Computed values

PtZrS2Se2, 2D sheet, in-plane strain: +3.2%, biaxial by HSE06@PBE (remark: doubtful) => CBM depth below vacuum 5.07 eV
MoWSe3Te, 2D sheet by PBEsol (remark: doubtful) => ionization energy 5.33 eV
wurtzite cadmium selenide in P63mc, uniaxially strained by -2% along [0001] by PBE (remark: without LO-TO splitting) => ω_max(Γ) 178 cm-1
MnNaAs in P4/nmm, biaxial ε∥ = +1.2%, (110) plane by LDA => maximum spin magnetic moment on a single atom 3.694 μB, energy relative to the unstrained structure 1.786 meV per atom, half-trace of the in-plane stress tensor (compression negative) 1.072 GPa; vs observed: unstrained MnNaAs (P4/nmm): ordered moment = 4.01 μB (powder, for Mn, 14 K, neutron diffraction)
CoCuGa3 in P3m1 by PET-OMat-S (machine-learned potential) => lowest zone-center optical phonon frequency (negative if imaginary) 117.1 cm-1
Zr2NbO6 in P-3m1, biaxial ε∥ = +3.6%, (0001) plane by LAK (remark: doubtful: the average over energy may be far from the value at the Fermi level itself, and can even change the other way) => N(E) within ~0.2 eV of EF 0.666 states/eV per atom
Ge7Si in P3m1, biaxial ε∥ = +2%, (0001) plane by PET-MAD-S 1.6 (machine-learned potential) => average volume per atom 23.3 Å³/atom
CuAu-ordered GaInSb2 by revPBE => total-energy difference E − E_P3m1 -15.80 meV per atom
Sn3ScAs4 in Pm-3m by PBE => N(E) within ~0.2 eV of EF 0.282 states/eV per atom, modulus of rigidity (Hill average) 39.06 GPa, Young's modulus (Voigt–Reuss–Hill average) 98.75 GPa, second-order elastic constant C11 161.2 GPa, second-order elastic constant C12 24.08 GPa, second-order elastic constant C44 26.31 GPa
hexagonal molybdenum phosphide by LDA => average volume per atom 14.0 Å³/atom; vs observed: volume = 14.35 Å³/atom (diffraction)
GeSi3 in C2/m, external pressure of 4 GPa by PBEsol (remark: without LO-TO splitting) => ω_max(Γ) 524 cm-1; vs observed: Si0.75Ge0.25 (diamond-type random alloy, Fd-3m): highest zone-centre phonon = 502 cm⁻¹ (film, 300 K, Raman scattering)
Ti2CaSrO6 in Fm-3m by SevenNet-l3i5 (machine-learned potential) => average volume per atom 12.0 Å³/atom
Al3Ni5 in Cmmm, biaxial ε∥ = -1%, (001) plane by LDA (remark: doubtful: the k-mesh, or the interpolation on it, may be too coarse) => N(E) within ~0.2 eV of EF 0.460 states/eV per atom
fluorite-type SiO2 in Fm-3m by MACE-MPA-0 (machine-learned potential) => average volume per atom 8.0 Å³/atom; vs observed: SiO2 (P3121): volume = 12.58 Å³/atom (diffraction)
GeBi2Te4, sheet, +1.6% uniaxial strain in its plane, at right angles to a shortest lattice vector by PBE => average nearest-neighbor distance ⟨dNN⟩ 3.050 Å, vertical height h between the lowest and highest atoms 10.99 Å, min. Ge–1NN distance 3.026 Å, longest center-to-vertex distance in the Ge coordination polyhedron 3.042 Å, in-plane transverse strain -0.338 %
TiNa3F8 in Cmcm by PBE => average volume per atom 15.0 Å³/atom